Simulation summary

According to PBEsol+D3, a sheet of PbHgSe2 (+1.5% biaxial strain in its plane) has a calculated E_gap of 0.63 eV.

According to PBEsol, rutile hafnium oxide (-1.5% biaxial strain in the (001) plane) has a calculated E_gap of 3.90 eV. As measured, unstrained HfO2 (P21/c) has a band gap of 5.9 eV.

At the PBE0@PBE level, ordered Cd0.25Zn0.75S (No. 156) (+3% biaxial strain in the (0001) plane, other dimensions held) shows a calculated E_gap of 3.21 eV. Experiment gives Cd0.25Zn0.75S (alloy, P63mc) a band gap of 3.2 eV (film, optical absorption).

At the r2SCAN level, titanium orthosilicate (No. 164) (on the lattice of HfSiO4) shows a calculated E_gap of 2.99 eV.

According to PBE+D4, a sheet of LiGaSSe (on the lattice of InGaSSe) has a calculated E_gap of 0.20 eV.

According to r2SCAN, chromium tantalate (No. 31) (spins ferromagnetic) has a calculated E_gap of 0.68 eV. As measured, CrTaO4 (alloy, P42/mnm) has a band gap of 2.82 eV (UV-vis diffuse reflectance).

At the BLYP level, a sheet of InSbTe3 shows a calculated E_gap of 0.43 eV.

According to PBE, Cs2SnBr2I4 (No. 44) (-1.6% uniaxial strain along [001]) has a calculated E_gap of 0.52 eV. Experimentally, Cs2SnBr2I4 (alloy, Fm-3m) has an optical gap of 1.4 eV (film, UV-vis-NIR absorption edge).

At the HSE06@PBE level, GaAl2BN4 (No. 25) shows a calculated E_gap of 3.22 eV.

According to PBE0@PBE, RbBSe3 (No. 14) (+1.6% biaxial strain in the (100) plane, other dimensions held) has a calculated E_gap of 3.27 eV.

At the PBEsol level, Fe2PtPd (No. 47) shows a calculated E_gap of 0.00 eV.

At the PBE level, silver aluminate (No. 160) shows a calculated E_gap of 1.05 eV. When AgAlO2 (orthorhombic β, Pna21) is measured, the band gap is 2.95 eV.

At the PBEsol level, RuPdZn2 (No. 25) shows a calculated E_gap of 0.00 eV.

According to PBE+D3(BJ), ordered Sb2Se0.5Te2.5 (No. 8) (at 8 GPa) has a calculated E_gap of 0.00 eV.

According to PW91+SOC, a sheet of indium monosulfide has a calculated E_gap of 2.07 eV.

According to LDA, a sheet of CeTe3 (-2% biaxial strain in its plane) has a calculated E_gap of 0.00 eV.

According to r2SCAN, LuMn4Al8 (I4/mmm) (at 4 GPa) has a calculated E_gap of 0.00 eV.

According to HSE06@PBE, LiBaGaF6 (No. 163) (+1% uniaxial strain along [0001], other dimensions held) has a calculated E_gap of 8.31 eV.

At the AM05 level, ordered AlSb0.25P0.75 (No. 215) (+1% uniaxial strain along [001]) shows a calculated E_gap of 0.47 eV.

At the GW (G₀W₀@LDA) level, orthorhombic perovskite barium titanate shows a calculated E_gap of 3.80 eV. As measured, BaTiO3 (P4mm) has a band gap of 3.2 eV (undoped).

According to r2SCAN+D3(BJ), molybdenum sulfide selenide (No. 12) (-1% biaxial strain in the (100) plane) has a calculated E_gap of 1.02 eV. As measured, MoSeS (P3m1) has an optical gap of 1.68 eV (film, 1 layer, photoluminescence).

At the HSE06@PBE level, rock-salt calcium telluride (No. 225) (+1% uniaxial strain along [001]) shows a calculated E_gap of 2.35 eV. Measurements on unstrained CaTe (Fm-3m) find an optical gap of 4.1 eV.

According to HSE06@PBE, Li3P (P6/mmm) has a calculated E_gap of 1.60 eV.

At the GLLB-SC level, Zr3TiS4Se4 (P3m1) shows a calculated E_gap of 0.67 eV.

At the HSE03 level, GeSc3SbS7 (No. 156) shows a calculated E_gap of 1.21 eV.

At the TASK level, Mo2SSe2Te (No. 156) (-1.5% uniaxial strain along [0001]) shows a calculated E_gap of 0.37 eV.

According to rSCAN, CdZn2In2O6 (No. 160) (+1.6% biaxial strain in the (11-20) plane) has a calculated E_gap of 0.69 eV.

According to PBE, MoWAl (No. 107) has a calculated E_gap of 0.00 eV.

According to HSE06, Ba3PbO (Pm-3m) (on the lattice of Sr3PbO) has a calculated E_gap of 0.00 eV.

According to HSE06@PBE, LuTa3O9 (P21/m) (-0.75% biaxial strain in the (100) plane) has a calculated E_gap of 5.41 eV.

At the LAK level, YLuAl2O6 (No. 164) (+1% biaxial strain in the (0001) plane) shows a calculated E_gap of 4.48 eV.

According to PBE, ordered TaGa0.5Al0.5 (No. 47) (-1.5% biaxial strain in the (001) plane) has a calculated E_gap of 0.00 eV.